Simulation summary

Compound; Symmetry; System; Functional; n_BSE(589 nm); measured
rock-salt AlN; -; -3% biaxial strain parallel to (110); G0W0+BSE; 2.316; unstrained AlN (wurtzite, P63mc): refractive index 2.15 (300 K, infrared)
GaN; P42/mnm; -; HSE06+BSE; 2.485; GaN (P63mc): refractive index 2.33
MgInAlO4; R3m; -; G0W0+BSE; 1.845; -
Ca2H2O2ClBr; P3m1; -; HSE06+BSE; 1.911; -
Ag3LuBr6; R3; -; HSE06+BSE; 2.223; -
Ba3HfZr2O9; P-3m1; shear strain of +2.25% between the [0001] and [11-20] directions; G0W0+BSE; 2.200; -
ordered Sc0.25Ga0.25Al0.5N; Pm; at 4 gigapascals; HSE06+BSE; 2.389; -
AlB2N3; Cm; -1% biaxial strain parallel to (001); HSE06+BSE; 2.329; -
HfGeO4; Pmmm; -; HSE06+BSE; 2.135; -
t-HfO2; -; +3% biaxial strain parallel to (110); HSE06+BSE; 2.249; unstrained HfO2 (phase not stated): refractive index 1.95 (infrared)
La4Lu2O9; P3m1; -; HSE06+BSE; 2.174; -
Ca3ZnO4; Cmmm; -2.4% strain along [001], no Poisson relaxation; HSE06+BSE; 2.088; -
ZnSiO3 ilmenite; -; -; HSE06+BSE; 1.914; ZnSiO3 (amorphous): refractive index 1.65 (at 589 nm)
Sc2InN3; P-3m1; at 4 GPa; G0W0+BSE; 3.114; -
ScLu2AlO6; C2/m; -; HSE06+BSE; 2.067; -
ilmenite-type ZnGeO3; R-3; -; HSE06+BSE; 2.014; -
MgS; F-43m; -; HSE06+BSE; 2.208; MgS (B1, Fm-3m): refractive index 2.271 (at 589 nm)
Ba2LuPO6; Fm-3m; using the Ba2LuSbO6 cell parameters; HSE06+BSE; 2.147; -
CsRbGa2O4; I-4; -; HSE06+BSE; 1.869; -
LiHfNO; Pmmn; -; HSE06+BSE; 2.489; -
scheelite ZrGeO4; -; +3% biaxial strain parallel to (001); HSE06+BSE; 2.222; -
α-SrSiO3; -; -0.8% biaxial strain parallel to (100); HSE06+BSE; 1.696; unstrained SrSiO3 (C2/c): refractive index 1.596 (at 656 nm, least principal value, immersion method)
BeZnSe2; R3m; uniaxial [0001] strain of +2%; HSE06+BSE; 2.742; -
GaAl2N3; P63mc; +1% biaxial strain in (0001), no Poisson relaxation; HSE06+BSE; 2.284; GaAl2N3 (alloy, P63mc): refractive index 2.174 (film, in the basal plane, prism coupling at 632.8 nm)